DFT results

GGA-PBEsol predicts that AgPdS4V2 in P-3m1, No. 164 has a single-crystal elastic constant C33 of 404.0 GPa, a single-crystal elastic constant C44 of 23.30 GPa, a Poisson's ratio (Voigt–Reuss–Hill average) of 0.313, a polycrystalline longitudinal elastic wave velocity v_l of 5.598 km s⁻¹, a transverse acoustic velocity v_T in polycrystalline form of 2.922 km s⁻¹ and a Debye characteristic temperature from elastic data of 388.3 K.
r²SCAN predicts that CuGaAl2 in Cmcm has a density of electronic states g(E) within roughly 0.2 eV on either side of the Fermi level of 0.337 states/eV per atom.
SevenNet-l3i5 (machine-learned potential) gives O6PbSc2Sn in R3, No. 146 (biaxial ε_∥ = +1%, (0001) plane) a strain energy E_s of 2.239 meV per atom and a mean biaxial stress (tension positive) of 2.658 GPa.
GGA-PBEsol predicts that Hf3TiCN3 in P3m1 has a volume of 11 Å^3/atom.
r²SCAN predicts that AuClI2Rb4 in P2/m, No. 10 (remark: without LO-TO splitting) has a highest phonon wavenumber at q = 0 (without LO–TO splitting) of 101 cm-1.
r²SCAN predicts that CdPd2V in Cmmm, No. 65 has a density of electronic states g(E) within roughly 0.4 eV on either side of the Fermi level of 0.737 states/eV per atom and a highest Gamma-point phonon wavenumber of the calculated cell of 271.1 cm-1.
GGA-PBEsol gives SrCa3S4 in P4/mmm a reciprocal of the direction-averaged inverse hole effective mass of 0.478 m0, a G_VRH of 39.45 GPa, a Hill-averaged Young's modulus of 96.77 GPa, a single-crystal elastic constant C11 of 108.5 GPa and a single-crystal elastic constant C12 of 46.45 GPa.
GGA-PBEsol gives RbLuS2 in P63/mmc (on the lattice of RbScS2) a frequency of the lowest Γ-point optical mode (negative values denote imaginary frequencies) of 43.36 cm-1, a mean clamped-ion dielectric constant of 5.483, a mean long-wavelength refractive index of 2.342 and a signed birefringence (n_ε − n_ω) of -0.241.
r²SCAN predicts that RbCdBiF6 in P312 has a frequency of the lowest Γ-point optical mode (negative values denote imaginary frequencies) of -51.09 cm-1, a mean clamped-ion dielectric constant of 2.205, a mean long-wavelength refractive index of 1.485 and a signed birefringence (n_ε − n_ω) of -0.107.
rVV10 predicts that CaIn4La in Imm2, No. 44 (-1% [100] uniaxial strain) has a density of electronic states g(E) within roughly 0.2 eV on either side of the Fermi level of 0.568 states/eV per atom.
EAM (force field) gives PdCu3 in I4/mmm a frequency of the lowest Γ-point optical mode (negative values denote imaginary frequencies) of 147.0 cm-1.
HSE predicts that CuIn in P63/mmc, No. 194 (-3% [1-100] uniaxial strain) has a density of electronic states g(E) within roughly 0.2 eV on either side of the Fermi level of 0.375 states/eV per atom and a mean Fermi speed of 12.01 10⁵ m/s.
HSE predicts that AlBN2 in P3m1, No. 156 (biaxial ε_∥ = +0.5%, (0001) plane) has a calculated band gap of 5.7 eV.
r²SCAN predicts that HfO6SbY in P312, No. 149 has an effective mass of electrons of 0.48 m0.
rVV10 predicts that AgCNO in Cmcm, No. 63 (biaxial ε_∥ = -2%, (100) plane) (remark: without LO-TO splitting) has a highest phonon wavenumber at q = 0 (without LO–TO splitting) of 2092 cm-1.
MACE-MPA-0 (machine-learned potential) gives Ta2NbVN4 in P4mm (remark: not the ground state) a formation energy per atom of -1.0 eV/atom.
PBEsol+D3(BJ) gives F6KSb in Fm-3m, No. 225 an effective mass of electrons of 1.06 m0.
SevenNet-l3i5 (machine-learned potential) gives PdAuIn2 in P4/mmm (at 5 GPa) (remark: doubtful: it relaxed to a cell whose proportions differ from the given one's by over 8%) a frequency of the lowest Γ-point optical mode (negative values denote imaginary frequencies) of 48.35 cm-1.
GGA-PBEsol gives GeNi2Si5Sr2 in Amm2, No. 38 (at 6 gigapascals) a density of electronic states g(E) within roughly 0.2 eV on either side of the Fermi level of 0.288 states/eV per atom.
r²SCAN gives B4Ca2Ni2Rh3 in Fmmm, No. 69 a room-temperature resistivity of 22 μΩ cm.
HISS+SOC gives Hf2O7Pb2Sr in I4/mmm, No. 139 a volume of 15 Å^3/atom.
PBEsol+DMFT predicts that Ga2MnS4 in I-4, No. 82 (biaxial ε_∥ = +1.5%, (001) plane) has a largest persistent d-electron local moment in the paramagnet of 4.792 μB and a maximum equal-time d-shell moment of 4.814 μB.
PBEsol+DMFT predicts that Al8NiTi2 in P4/mmm, No. 123 (with the lattice vectors of Zr2NiAl8) has a largest persistent d-electron local moment in the paramagnet of 0.180 μB, a maximum equal-time d-shell moment of 1.659 μB and a quasi-particle mass in units of the bare band mass of 1.129.
PET-MAD-S 1.6 (machine-learned potential) predicts that Ti2VC2Si in P-6m2 has a B_0 of 182 GPa.
r²SCAN gives CuTiF6 in Fm-3m a formation energy per atom of -2.9 eV/atom.
GGA-PBEsol predicts that CdSe2Te3Zn4 in R3m, No. 160 (+1% [1-100] uniaxial strain) has a volume of 27 Å^3/atom.
r2SCAN+D3(BJ) gives Ba3O4Sr in Cmmm, No. 65 an ε_s of 49.
GGA-PBEsol predicts that In2GaAl3Sb6 in P31m (remark: without LO-TO splitting) has a highest phonon wavenumber at q = 0 (without LO–TO splitting) of 306 cm-1.
GW (G₀W₀@HSE06) predicts that hexagonal BN (shear strain of +4.5% between the [0001] and [1-100] directions) has a calculated minimum vertical band gap of 6.845 eV. Experimentally, BN (hexagonal (layered), P63/mmc) has a smallest direct gap of 6.42 eV (film, 300 K, photocurrent excitation spectroscopy).
HSE gives Al2N5Sc2Y in R3m, No. 160 (+3% biaxial strain in (0001), no Poisson relaxation) a calculated minimum vertical band gap of 2.436 eV, a strain energy E_s of 31.30 meV per atom and a mean biaxial stress (tension positive) of 14.70 GPa.
HISS predicts that MoTa4 in R-3m, No. 166 has a volume of 17 Å^3/atom.
HSE predicts that N4Sc2SnZn in Pm, No. 6 has a calculated band gap of 2.0 eV.